First-principles data

formula, space group, case, method, remark, result, expt.
hexagonal WReBe4, P63mc, -, r²SCAN, -, volume 10 Å³ per atom, -
YAsTe, P4/nmm, -, r²SCAN, -, density 6.39 g/cm³; energy above competing phases 50 meV/atom; cohesive energy 4.40 eV/atom; states at Fermi level 0.33 per eV per atom, -
tetragonal Mo6CdB6, I-4m2, -, r²SCAN, -, shear modulus 136 GPa; Young's modulus 339 GPa, -
triclinic Cu21Mn3Si3O12(PO4)5, P1, -, r²SCAN, -, shear modulus 23 GPa; Young's modulus 62 GPa, -
tetragonal ScPO4, I41/a, -, r²SCAN, -, computed band gap 4.7 eV, "ScPO4 (I41/amd): optical gap = 7.5 eV (powder, exciton peak in VUV luminescence excitation spectrum)"
monoclinic K2Si2O5, P21/c, -, HSE06, -, computed band gap 6.0 eV, -
tetragonal AlAsO4, I41md, -, r2SCAN+rVV10, -, magnetic moment 0.0 μB per atom, -
Ba6Cm2Mo3O18, P-1, -, r2SCAN+U, the magnetic order is undecided, largest atomic moment 6.23 μB, -
tetragonal HgCd2ZnTe4, P-4m2, -, r²SCAN, -, electronic permittivity by r2SCAN 8.87, -
tetragonal SrY2Sc2Si2S, P4/nmm, -, r²SCAN, -, density 3.82 g/cm³; energy above competing phases 29 meV/atom; cohesive energy 4.94 eV/atom; states at Fermi level 0.57 per eV per atom, -
monoclinic NiPtSi2, P21/m, "(11-1) surface plane, no spin", r²SCAN, -, work function 4.9 eV, -
CuZn2GaTe4, I-42m, -, HSE06+D3, -, formation energy -0.4 eV per atom, -
hexagonal close-packed Zr, -, -, r²SCAN, -, volume 24 Å³ per atom, volume = 23.28 Å³/atom (diffraction)
ScGaTe3, R3m, -, r2SCAN+rVV10, -, volume 31 Å³ per atom, -
monoclinic Cu2CdSnTe3S, Cm, -, HSE06, -, computed band gap 0.7 eV, -
triclinic Mg8Cu9Be4, P1, "(001) surface plane, slab: large", r²SCAN, -, adsorption energy of Cl by r2SCAN -2.16 eV; adsorption energy of OH by r2SCAN -2.15 eV; adsorption energy of Cl less that of OH by r2SCAN -0.01 eV, -